Calculated properties

With r²SCAN, we obtain for Ca2MnIr3Si4 [P-4m2] an atomic volume of 16.8 A^3/atom.
With r²SCAN, we obtain for Ru2FeGa [P4/mmm] an atomic volume of 13.2 A^3/atom.
With r²SCAN, we obtain for Rb2KSnF8 [P2/m] an atomic volume of 19.4 A^3/atom.
With r2SCAN+rVV10, we obtain for AsN [C2/m] an atomic volume of 23.2 A^3/atom.
With r²SCAN, we obtain for Zr2GaAl2 [Fdd2] an atomic volume of 18.4 A^3/atom.
With r²SCAN, we obtain for Y2Rh2Sn3 [C2/m] an atomic volume of 21.6 A^3/atom.
Calculations on Y4Sb3As [Cmmm] with r2SCAN+rVV10 yield an atomic volume of 28.2 A^3/atom.
With r²SCAN, we obtain for RbNp(AsO4)2 [R-3] an atomic volume of 17.5 A^3/atom.
With r²SCAN, we obtain for Ca6Ag3Ge5 [Cm] an atomic volume of 23.7 A^3/atom.
With r2SCAN+U, we obtain for Bi2NiSbO8 [Cmmm] an atomic volume of 12.8 A^3/atom.
With r²SCAN, we obtain for V3MnGa2C2 [P3m1] an atomic volume of 11.7 A^3/atom.
Calculations on Ag3NiBr2F6 [C2/m] with r2SCAN+U yield an atomic volume of 16.5 A^3/atom.
Calculations on CsRuV2O8 [C2/m] with r²SCAN yield an atomic volume of 17.5 A^3/atom.
Calculations on B2 MgTl with r²SCAN yield an atomic volume of 23.9 A^3/atom. As measured, MgTl (Pm-3m) has a volume of 23.88 Å³/atom (diffraction).
Calculations on MgIn5 [C2/m] with r²SCAN yield an atomic volume of 25.1 A^3/atom.
With r²SCAN, we obtain for Ca2SnRuO6 [P21/c] an atomic volume of 11.9 A^3/atom.
With r²SCAN, we obtain for Y4PtAg3 [P4/mmm] an atomic volume of 23.1 A^3/atom.
With r2SCAN+rVV10, we obtain for NbW2Te2Se4 [P3m1] an atomic volume of 23.2 A^3/atom.
With r²SCAN, we obtain for zeta-Cu10Sb3 an atomic volume of 14.2 A^3/atom.
With r2SCAN+rVV10, we obtain for C22H30MgO10 [P-1] an atomic volume of 8.8 A^3/atom.
Calculations on C13H13Cl2CuN3OS [P-1] with r2SCAN+rVV10 yield an atomic volume of 10.4 A^3/atom.
Calculations on K2Mn(OH)6 [R-3] with r2SCAN+U yield an atomic volume of 9.6 A^3/atom.
Calculations on Hf3ZrC2Sb2 [P3m1] with r²SCAN yield an atomic volume of 17.5 A^3/atom.
With r2SCAN+rVV10, we obtain for Na2Pb3CeSe6 [C2/m] an atomic volume of 27.4 A^3/atom.